PBEsol predicts that FePb2AsO6 (space group #225) (external pressure of 5 GPa) has a largest local magnetic moment (spin contribution) of 3.879 μ_B.
PET-OMat-S (machine-learned potential) gives Nb2Ta3TiC3 (space group #8) a bulk modulus of 212 GPa.
MACE-MPA-0 (machine-learned potential) predicts that Cu2NaBr3 (space group #63) (remark: without LO-TO splitting) has a highest-frequency Γ mode without LO–TO splitting of 196 cm-1.
r2SCAN gives CaF2-type cobalt disilicide (+2.4% uniaxial deformation along [111]) a wavenumber of the lowest-lying optical phonon at the Brillouin zone centre (negative if imaginary) of 321.5 cm-1.
PET-OMAD-S (machine-learned potential) gives thallium bismuth diselenide (space group #166) a cell volume per atom of 28.6 A^3/atom.
PBEsol+D3(BJ) gives wurtzite indium mononitride (space group #186) (+0.8% uniaxial deformation along [0001]) a cell volume per atom of 15.3 A^3/atom. When unstrained InN (P63mc) is measured, the volume is 15.39 Å³/atom (diffraction).
r2SCAN gives orthorhombic calcium dichloride (space group #58) (remark: without LO-TO splitting) a highest-frequency Γ mode without LO–TO splitting of 251 cm-1.
PBE gives MnP-type FeAs (space group Pnma) a cell volume per atom of 13.6 A^3/atom. When FeAs (Pnma) is measured, the volume is 13.82 Å³/atom (diffraction).
PBEsol gives AlInPAs (space group #25) (biaxial ε∥ = +1.5%, (001) plane) a cell volume per atom of 24.3 A^3/atom.
TPSS predicts that AlSc4YN6 (space group #99) (biaxial ε∥ = +2%, (001) plane) (remark: doubtful: the average over energy may be far from the value at the Fermi level itself, and can even change the other way) has a D(E) averaged from about 0.4 eV below to about 0.4 eV above EF of 0.028 states/eV per atom.
LDA predicts that VBiCs4Cl12 (space group #164) (remark: doubtful: it includes the strain energy of another functional's geometry) has a formation energy from the elements of -1.64 eV/atom.
PBEsol predicts that Ni4GeSi3 (space group #146) (biaxial ε∥ = -0.5%, (0001) plane) has a D(E) averaged from about 0.2 eV below to about 0.2 eV above EF of 0.360 states/eV per atom.
PBE gives YHfZr2 (space group P3m1) a cell volume per atom of 24.9 A^3/atom.
PBE+U predicts that MnRbCsO2 (space group #19) has a lattice parameter a of 5.659 Å, a b-axis length of 7.506 Å and a cell parameter along the c axis of 13.46 Å.
r2SCAN predicts that InAl3N4 (space group #139) (remark: doubtful) has an electron effective mass of 0.34 m_0.
GW (G0W0@PBE) predicts that cubic perovskite barium metatitanate has a calculated band-gap energy of 3.04 eV. Experimentally, it has a band gap of 3.41 eV (thermal gap from high-temperature equilibrium conductivity (above 600 C), conductivity minimum vs PO2).
r2SCAN predicts that MgOsYLa (space group #216) (with the lattice vectors of LuYOsMg) has a D(E) averaged from about 0.2 eV below to about 0.2 eV above EF of 0.647 states/eV per atom and a mean Fermi velocity ⟨vF⟩ of 4.777 10⁵ m/s.
PBE gives PtIr (space group #221) (with the lattice vectors of CoPt) a D(E) averaged from about 0.2 eV below to about 0.2 eV above EF of 1.351 states/eV per atom and a mean Fermi velocity ⟨vF⟩ of 3.895 10⁵ m/s.
PW91 predicts that RuAl (space group #221) (with the lattice vectors of HfRu) has a D(E) averaged from about 0.2 eV below to about 0.2 eV above EF of 1.117 states/eV per atom, a mean Fermi velocity ⟨vF⟩ of 4.172 10⁵ m/s, a Voigt–Reuss–Hill shear modulus of 44.66 GPa, an E_Hill of 106.5 GPa, a single-crystal elastic constant C11 of 113.0 GPa and a single-crystal elastic constant C12 of 30.10 GPa. In experiments on unstrained RuAl (B2, Pm-3m), the Young's modulus is 267 GPa.
PBEsol gives Rh4CuCoO8 (space group #216) (uniaxial ε_[001] = -2.25%, ε⊥ = 0) a net magnetization of 0.25 μB per atom.
PBEsol predicts that Zr3HfN4 (space group #187) (biaxially strained by -2.25% in the (0001) plane, cell otherwise fixed) has a strain energy per atom of 26.49 meV per atom and a mean in-plane stress (negative in compression) of -16.44 GPa.
r2SCAN predicts that fluorite CdF2 (space group Fm-3m) has a hole effective mass (harmonic mean over directions) of 2.710 m_0.
HSE06 gives GeBi3SbTe7 (space group #156) (external pressure of 2 GPa) (remark: doubtful: the step to a band edge, which was taken from another method's bands, may not hold here) a calculated band-gap energy of 0.48 eV.
RPBE predicts that a two-dimensional (2D) nanosheet of stannous sulfide has an ionization potential of 4.37 eV.
PBEsol predicts that Mg2Na4SeS3 (space group #42) (+3% uniaxial deformation along [010]) has an εs of 7.0.
HSE06 predicts that NbTaK2O6 (space group #160) (biaxially strained by -2.25% in the (0001) plane, cell otherwise fixed) (remark: doubtful: the cell may not be fully relaxed) has a calculated Eg (direct) of 3.325 eV.
PBEsol gives CoCuMg14O16 (space group #123) a cell volume per atom of 9.3 A^3/atom.
PBEsol predicts that alpha-Ti (space group P63/mmc) (+4.5% uniaxial strain along [11-20]) has a cell parameter along the c axis of 4.509 Å, a ρ of 4.736 g cm⁻³, a mean nearest-neighbour distance of 2.805 Å, a d_min(Ti–first shell) of 2.805 Å, a longest Ti–neighbour distance in the first coordination sphere of 3.027 Å and an average transverse strain of -1.739 %. When unstrained Ti (hexagonal, P63/mmc) is measured, the density is 4.54 g/cm³. When unstrained Ti (α (hcp), P63/mmc) is measured, a = 2.95, c = 4.65 Å.
r2SCAN predicts that SrCaO2 (space group R-3m) (-1.2% uniaxial strain along [0001]) has a calculated band-gap energy of 3.87 eV.
PBEsol predicts that NiFe2Ru (space group #123) (+3% uniaxial deformation along [001]) has an average transverse strain of -1.034 %.
HSE06@PBE predicts that SnGeSi4N8 (space group Pm) has a calculated band-gap energy of 4.21 eV.
PBE0 gives Al2Ga3AsSb4 (space group #44) (+4.5% shear deformation between [100] and [001]) (remark: doubtful: the step to a band edge, which was taken from another method's bands, may not hold here) a calculated band-gap energy of 1.47 eV.